- Al1 B4 N5 in No. 160, ε_biax = +0.5% in the (0001) plane: DFT (r2SCAN) ΔE vs. the undeformed cell 0.731 meV per atom, mean in-plane stress σ∥ (positive = tensile) 4.074 GPa
- La2Rh4FeNiB2 in I4/mmm: SevenNet-l3i5 (machine-learned potential) elastic stiffness constant C44 22.14 GPa, νH 0.401, longitudinal wave velocity of the polycrystalline aggregate 4.460 km/s, isotropic aggregate VS 1.810 km/s, θD from the mean sound velocity 245.8 K
- Ga3 Si1 Y6 Zn2 in No. 107: SevenNet-l3i5 (machine-learned potential) (remark: without LO-TO splitting) top zone-centre optical mode 208 1/cm
- MgGaAlSeS2Te in P1, +0.8% biaxial strain in the (001) plane: DFT (r2SCAN) a-axis lattice constant 5.720 Å, cell length b 5.977 Å, lattice parameter c 6.555 Å, ρ 3.613 g/cm³, mean NN distance 2.370 Å, shortest center-to-vertex distance in the S coordination polyhedron 2.267 Å
- Cl1 F1 Hg1 Tl2 in No. 119: DFT (r2SCAN) ρ 7.231 g/cm³, mean NN distance 3.009 Å, avg. distance from F to its 4 NNs 2.799 Å, avg. distance from Cl to its 4 NNs 2.799 Å
- ordered PbS0.5Se0.5 in No. 12, ε_biax = -1% in the (001) plane: DFT (PBEsol) lowest zone-center optical phonon frequency (negative if imaginary) 44.00 1/cm
- MoAu5 in P2/m: EAM (force field) maximum phonon frequency at Γ (simulation cell) 146.1 1/cm
- Be1 K2 P2 Rb2 in No. 160: DFT-LDA theoretical Eg 1.04 eV
- F1 H2 K2 Rb1 in No. 139: DFT (r2SCAN) CBM effective mass 0.83 m0
- Mo6 Ta1 in No. 166, ε_biax = -2% in the (0001) plane: DFT (PBEsol) lowest zone-center optical phonon frequency (negative if imaginary) 156.5 1/cm
- Al2 Ba1 Bi2 O7 in No. 155, ε_biax = +1.5% in the (0001) plane: AM05 theoretical min. direct gap 3.209 eV
- Al5 Ge3 in No. 65: hybrid DFT (HSE06) (remark: doubtful: it relaxed to a cell whose proportions differ from the given one's by over 8%) B0 73 GPa
- Cl6 Lu1 Rb3 in No. 148: r2SCAN+D3(BJ)-ATM total (electronic + ionic) dielectric constant 5.8
- Ba2AgGa in R3m: DFT (PBEsol) lowest zone-center optical phonon frequency (negative if imaginary) 57.43 1/cm
- Al1 As1 Ga2 N2 in No. 156, in the Ga2AlN2P lattice: DFT (r2SCAN) density of electronic states g(E) within roughly 0.2 eV on either side of the Fermi level 0.126 states/eV per atom
- C1 Ge3 Si2 in No. 156, ε_biax = +1% in the (10-10) plane: hybrid DFT (HSE06) average volume per atom 18.4 A^3/atom
- Fr4ZnAs2 in R-3m: PET-MAD-S 1.6 (machine-learned potential) arithmetic mean of the Voigt and Reuss shear moduli 3.67 GPa, Young's modulus E in the Hill approximation 10.25 GPa, elastic stiffness constant C11 23.19 GPa, elastic stiffness constant C12 14.02 GPa, elastic stiffness constant C13 10.78 GPa, elastic stiffness constant C33 28.91 GPa
- Ba2LaRuO6 in R-3: mTASK (remark: not the ground state) maximum spin magnetic moment on a single atom 2.242 Bohr magnetons [expt.: Ba2LaRuO6 (P-1): ordered moment 1.96 μB (powder, for Ru, neutron diffraction)]
- ordered Cd0.2Zn0.8Te in No. 119: DFT (r2SCAN) formation enthalpy -0.56 eV per atom
- Ba1 Sn3 Te4 in No. 221: DFT (r2SCAN) direction-averaged hole mass mh (harmonic mean) 0.071 m0
- W4Te5Se3 in Cm: r2SCAN+rVV10 ρ 9.319 g/cm³, mean NN distance 2.611 Å, a-axis lattice constant 28.49 Å, cell length b 3.446 Å, lattice parameter c 5.952 Å, conventional unit-cell parameter β 100.9 deg
- Ag1 Cu3 in No. 187: PET-MAD-S 1.6 (machine-learned potential) elastic stiffness constant C44 35.06 GPa, νH 0.339, longitudinal wave velocity of the polycrystalline aggregate 4.399 km/s, isotropic aggregate VS 2.169 km/s, θD from the mean sound velocity 307.2 K
- C5 Si3 Ti2 in No. 160: DFT (r2SCAN) average volume per atom 11.4 A^3/atom
- Al2 Lu1 O6 Y1 in No. 148: DFT (PBEsol) average volume per atom 12.4 A^3/atom